## sapphire (aluminum oxide)
PBE results
energy of formation: -2.98 eV per atom
expt.: formation enthalpy -1675.3 kJ/mol, or -3.4727 eV/atom (α-corundum, 298 K)

## BaLa2ZnO5 (space group I4/mcm)
r2SCAN+D3 results
remark: of the electrons alone, at long wavelengths
refractive index: 2.11
birefringence: 0.0296

## uvarovite (Ca$_{3}$Cr$_{2}$Si$_{3}$O$_{12}$)
PBE+D3 results
theoretical least direct gap: 2.34 eV

## rutile FeF2 (space group P42/mnm)
r2SCAN0 results
theoretical band gap: 4.69 eV

## C54-titanium disilicide
SCAN results
volume: 13.9 Å³ per atom
expt.: volume 14.14 Å³/atom (diffraction)

## vacancy-ordered double perovskite cesium tellurium bromide (space group Fm$\bar{3}$m)
BLYP results
volume: 45.1 Å³ per atom
expt.: volume 35.85 Å³/atom (diffraction)

## C14 TiMn$_{2}$
rev-vdW-DF2 results
lattice constant a: 4.696 Å
lattice constant c: 7.769 Å
expt.: a = 4.825, c = 7.917 Å (C14)

## WCl6 (space group R-3)
LAK results
volume: 25.9 Å³ per atom
expt.: volume 25.50 Å³/atom (diffraction)

## VOCl (vanadium(III) oxychloride) (space group Pmmn)
optB86b-vdW results
lattice constant a: 3.261 Å
lattice constant b: 3.746 Å
lattice constant c: 7.895 Å
expt.: a = 3.295 Å (powder X-ray Rietveld refinement, on the paper's own axes)

## Be$_{4}$B (tetraberyllium boride) (space group P4/nmm)
LAK results
lattice constant a: 3.349 Å
lattice constant c: 7.003 Å
expt.: a = 3.369, c = 7.05 Å (diffraction)

## orthorhombic BeSiN2 (space group Pna21)
r2SCAN+D4 results
elastic constant C33: 552 GPa
elastic constant C44: 170 GPa
elastic constant C66: 198 GPa

## Li2ZnGe (space group F-43m), on the r2SCAN structure
HSE06 results
theoretical band gap: 0.36 eV

## YSi2 (space group P6/mmm)
rVV10 results
volume: 19.5 Å³ per atom
expt.: volume 17.53 Å³/atom (diffraction)

## PtTe (space group R$\bar{3}$m)
PBE results
volume: 23.9 Å³ per atom
expt.: volume 22.65 Å³/atom (diffraction)

## SrCd$_{2}$Sb$_{2}$ (space group P$\bar{3}$m1)
HSE06 results
energy of formation: -0.62 eV per atom

## calcite-type gallium borate, at the r2SCAN geometry
HLE17 results
theoretical band gap: 4.90 eV